| Formula | Space group | System | Theory | Remark | Result | experiment |
|---|---|---|---|---|---|---|
| NbLaSr2N4 | Pmn21, no. 31 | - | TASK | - | calculated largest spacing between adjacent energy levels near the Fermi level 2.848 eV; calculated HOMO-LUMO gap 2.848 eV | - |
| InZn2Ba4(10-11) surface | R-3m, no. 166 | t_film = 14.6 Å | DFT (PBEsol) | - | surface energy σ 0.48 J/m2 | - |
| PtCo4Mn3 | P-4m2, no. 115 | iridium substitutional on cobalt (site 2 of 3), 1 of 16 replaced | N12 | doubtful: it includes the strain energy of another functional's geometry | substitution energy E_sub -0.06 eV | - |
| Cu2Pt(10-10) surface | P-3m1, no. 164 | t_film = 9.2 Å | r2SCAN+D3(BJ)-ATM+SOC | - | work function 4.97 eV | - |
| WRu3Al2 | P4/mmm | - | DFT (PBEsol) | - | volume 13.7 Å3/atom | - |
| GaAuBrI3 | P1, no. 1 | freestanding sheet, 2-layer | HSE06+D3(BJ) | doubtful | IP 7.03 eV | - |
| C40 VSi2 | P6222 | (11-20) surface, 5.3 Å film | DFT (r2SCAN) | - | electronic density of states near the Fermi level (within about 0.2 eV) 0.657 states/eV per atom | - |
| VMnRbCl6(11-20) surface | P312, no. 149 | t_film = 9.5 Å | hybrid DFT (HSE06) | doubtful: the cells may differ in a second way, such as a distortion that only some of them made, so their differences needn't come from the stated change | electron affinity χ 5.13 eV | - |
| LaMg8Sb6(11-20) surface | R-3, no. 148 | t_film = 8.1 Å | DFT (PBEsol) | - | IP 4.05 eV | - |
| Zn2Ni2SrBaGe4 | C222, no. 21 | - | DFT (r2SCAN) | - | volume 19.4 Å3/atom | - |
| AlInZr2 | P4/mmm, no. 123 | - | DFT (PBEsol) | doubtful: the average over energy may be far from the value at the Fermi level itself, and can even change the other way | electronic density of states near the Fermi level (within about 0.4 eV) 0.669 states/eV per atom | - |
| Ti3Ge2 | P4/mbm, no. 127 | - | optB86b-vdW | - | electronic density of states near the Fermi level (within about 0.2 eV) 0.906 states/eV per atom | - |
| Ir2BaB2(1 0 1) surface | I4/mmm, no. 139 | t_film = 11.1 Å | hybrid DFT (HSE06) | - | work function 4.34 eV | - |
| orthorhombic cadmium diphosphide | - | zinc substitutional on cadmium, 1 of 8 replaced | r2SCAN+SOC | doubtful: the k-points may have missed a band edge, or a crossing of bands | calculated largest spacing between adjacent energy levels near the Fermi level 1.678 eV; calculated HOMO-LUMO gap 1.678 eV | undoped CdP2 (P43212): band gap 2.02 eV (single crystal, 293 K) |
| HfFeAl5 | P4/mmm | - | DFT (r2SCAN) | - | electronic density of states near the Fermi level (within about 0.4 eV) 0.376 states/eV per atom | - |
| Ga2InRhSc4 | R-3m, no. 166 | - | optPBE-vdW | - | electronic density of states near the Fermi level (within about 0.2 eV) 0.541 states/eV per atom | - |